Computed values

| Formula | Space group | Case | lab value | Method | Theoretical minimum direct energy gap [eV] |
|---|---|---|---|---|---|
| W4S5Se3 | Pm | Pm order with 45% unlike pairs | - | GW (G0W0 from PBE) | 1.645 |
| NbTaLi2O6 | R3 | -3% uniaxial strain along [0001] | - | vdW-DF-cx | 3.636 |
| cubic CdKF3 | - | - | - | PBE | 4.814 |
| W2S3Se | - | free-standing 2D crystal, +1.5% uniaxial strain along a shortest lattice vector, other dimensions held | - | PBE0@PBE | 3.006 |
| SnHf3S8 | P-3m1 | +2% biaxial strain in the (0001) plane | - | PBE0@PBE | 3.358 |
| ZnCdH2F2 | Cmmm | on the lattice of MgZnH2F2 | - | PBE | 1.692 |
| HgCl | I4/mmm | - | - | HSE06 | 3.906 |
| BeCdSeTe | P3m1 | - | - | PBEsol | 0.462 |
| Mg2SiO4 | P-3m1 | +2% uniaxial strain along [0001] | unstrained Mg2SiO4 (Pnma): optical gap 8.4 eV (optical absorption and reflectivity) | HSE06@PBE | 6.458 |
| NaLiV2O6 | C2/c | - | - | PBE | 3.174 |
| Al2PAs | R3m | +2.4% biaxial strain in the (0001) plane, other dimensions held | - | HSE06@PBE | 2.518 |
| 15R-ZnS | R3m | at 6 GPa | ZnS (zinc blende, F-43m) at ambient pressure: band gap 3.7 eV | mBJ | 4.096 |